LaIn2ScO6 (P1) / HSE06 hybrid DFT / cell volume per atom 14 Å^3/atom
K3CrH6 (Fm-3m) / DFT (PBEsol) / cell volume per atom 15 Å^3/atom
RhAsS (Pca21) / PET-OMat-S+D3(BJ) (machine-learned potential) / cell volume per atom 16 Å^3/atom
HfSc3Zn2Al6 (R3m) / r2SCAN meta-GGA / cell volume per atom 17 Å^3/atom
ZrTeSe (Cm) / vdW-DF3-opt2 / cell volume per atom 24 Å^3/atom
Ag3VSe4 (P-43m) / r2SCAN meta-GGA (remark: doubtful: two programs disagree under PBEsol) / cell volume per atom 29 Å^3/atom
Mo4Co3NiGe4 (Pm) / PET-OMat-S (machine-learned potential) / cell volume per atom 14 Å^3/atom
Ba6Os2N6O (R-3) / r2SCAN meta-GGA / cell volume per atom 22 Å^3/atom
Bi3As5Te6 (Pm) / r2SCAN meta-GGA / cell volume per atom 31 Å^3/atom
Al4NPAs2 (Pmm2) / PET-OMAD-S (machine-learned potential) / cell volume per atom 18 Å^3/atom
Rb2UO4 (I4/mmm) / r2SCAN meta-GGA / cell volume per atom 19 Å^3/atom
ScCo2Sn (P4/mmm) / HSE06 hybrid DFT / cell volume per atom 15 Å^3/atom; vs lab value: ScCo2Sn (Fm-3m): volume = 14.81 Å³/atom (diffraction)
Hf2ZrPdNiCuAl3 (Pm) / DFT (PBEsol) / cell volume per atom 16 Å^3/atom
Ni4AgPdSn8 (C2/m) / HSE06 hybrid DFT / cell volume per atom 19 Å^3/atom
Sc3CoRh2Pt6 (C2/m) / SOGGA11 / cell volume per atom 15 Å^3/atom
TiTaWAl (F-43m) / DFT (PBEsol) / cell volume per atom 16 Å^3/atom
Ru4Rh (P-3m1) / DFT (PBEsol) / cell volume per atom 13 Å^3/atom
Li6AgPdGa4Al6 (P-62m) / r2SCAN+rVV10 / cell volume per atom 16 Å^3/atom
WSO2 (P4/mmm) / PET-OMAD-S (machine-learned potential) / cell volume per atom 17 Å^3/atom
SrMg2Y (P4/mmm) / r2SCAN+SOC / cell volume per atom 32 Å^3/atom
Ba2ZnBiSb (Cmc2_1) / HSE06 hybrid DFT / cell volume per atom 38 Å^3/atom
CoInAgCu2 (Cmcm) / DFT (PBEsol) / cell volume per atom 14 Å^3/atom
SrCaIrRh3 (R3m) / PET-OMAD-S (machine-learned potential) / cell volume per atom 18 Å^3/atom
plattnerite (PbO2) / SevenNet-l3i5 (machine-learned potential) / cell volume per atom 15 Å^3/atom; vs lab value: volume = 13.88 Å³/atom (diffraction)
Mn2VGeN (I4/mcm) / r2SCAN meta-GGA (remark: doubtful) / cell volume per atom 13 Å^3/atom
YIrBi (P-62m) / DFT (PBEsol) / cell volume per atom 22 Å^3/atom
CoNiGeSi (Pmm2) / DFT (PBEsol) / cell volume per atom 12 Å^3/atom
ZrRhZnIn (F-43m) / DFT (PBEsol) / cell volume per atom 17 Å^3/atom
Zr3NbTa2Au4 (Amm2) / PET-MAD-S 1.6 (machine-learned potential) / cell volume per atom 19 Å^3/atom
In4SbAs3Sn4S4 (R3m) / SevenNet-l3i5 (machine-learned potential) / cell volume per atom 29 Å^3/atom
Pd2AuCu2 (C2/m) / PET-MAD-S 1.6 (machine-learned potential) / cell volume per atom 14 Å^3/atom
Sr2NiO3Cl (P4/nmm) / r2SCAN meta-GGA / cell volume per atom 15 Å^3/atom